Calculated properties

According to PBE, BaSnO2F2 (space group R3m) has a volume of 15.2 Å³/atom.

According to MS2, rock-salt scandium(III) nitride (space group Fm-3m) has a volume of 11.4 Å³/atom. Experiment gives it a volume of 11.39 Å³/atom (diffraction).

At the PBE level, Al<sub>2</sub>GaInO<sub>6</sub> (space group Cm) (uniaxially strained by -2% along [100]) shows a volume of 10.9 Å³/atom.

At the MACE-MPA-0 (machine-learned potential) level, NiRu (space group P4/mmm) shows a volume of 12.5 Å³/atom.

According to PBE+U, SrV2Si2O8 (space group P-3) has a volume of 15.3 Å³/atom.

According to PBE, TiSn$_3$S$_7$Te (space group R3m) (-0.75% isotropic strain within the (0001) plane) has a volume of 24.6 Å³/atom.

At the PET-OMat-S (machine-learned potential) level, orthorhombic magnesium germanium nitride (+3% isotropic strain within the (001) plane) shows a volume of 12.6 Å³/atom.

At the MACE-MPA-0 (machine-learned potential) level, LaLuAl$_2$O$_6$ (space group I-42m) (-2% uniaxial deformation along [110]) shows a volume of 10.5 Å³/atom.

According to PBE, ordered Si$_{0.5}$Ge$_{0.5}$ (space group R-3m) (+2% isotropic strain within the (0001) plane) has a volume of 22.8 Å³/atom.

According to PBE+U, LiPbCoF6 (space group P321) has a volume of 14.1 Å³/atom.

At the PBE+U level, PrNi$_2$Sb$_2$ (space group I4/mmm) (remark: not the ground state; doubtful: the cell isn't fully relaxed) shows a volume of 20.4 Å³/atom.

According to PBEsol, Mg$_3$Sb$_2$ (trimagnesium diantimonide) (space group P-3m1) (-1% isotropic strain within the (11-20) plane) has a volume of 25.5 Å³/atom. In the lab, unstrained Mg3Sb2 (P-3m1) shows a volume of 26.18 Å³/atom (diffraction).

According to MACE-MPA-0 (machine-learned potential), Ga$_2$In$_2$AsSb$_3$ (space group Pm) has a volume of 31.4 Å³/atom.

At the r²SCAN level, LaNiSi (space group I4$_1$md) shows a volume of 20.4 Å³/atom.

According to SevenNet-l3i5 (machine-learned potential), MoFeB$_2$ (space group Pmc2$_1$) (-2% isotropic strain within the (100) plane) has a volume of 9.2 Å³/atom.

At the MACE-MPA-0 (machine-learned potential) level, CeTi$_2$Ge$_2$Sb (space group P4mm) shows a volume of 21.4 Å³/atom.

At the PBE level, Fe$_2$PtNi (space group P2/m) (+0.75% isotropic strain within the (001) plane) shows a volume of 12.9 Å³/atom.

According to r²SCAN, MgAgAs-type hafnium nickel stannide has a volume of 18.6 Å³/atom. Experiment gives HfNiSn (F-43m) a volume of 18.76 Å³/atom (diffraction).

According to PET-MAD-S 1.6+D3(BJ) (machine-learned potential), HfO2 (space group P42/nmc) (-2.4% biaxial strain in the (001) plane) has a volume of 10.6 Å³/atom. Experiment gives unstrained HfO2 (P21/c) a volume of 11.53 Å³/atom (diffraction).

At the PET-OMat-S (machine-learned potential) level, Ru5Si3 (space group Pbam) (+2.4% uniaxial strain along [001]) shows a volume of 13.2 Å³/atom.

According to PET-MAD-S 1.6 (machine-learned potential), ordered Ga$_{0.5}$Al$_{0.5}$Sb (space group P3m1) has a volume of 29.2 Å³/atom.

According to PBE+D3, In$_2$AlN$_3$ (space group P3m1) has a volume of 14.2 Å³/atom.

At the PBE+D3(BJ) level, HfZr$_3$S$_2$Se$_6$ (space group Pm) (-3% uniaxial deformation along [010]) shows a volume of 23.2 Å³/atom.

At the PBEsol level, Ge$_5$Si$_2$C$_3$ (space group Cm) shows a volume of 13.9 Å³/atom.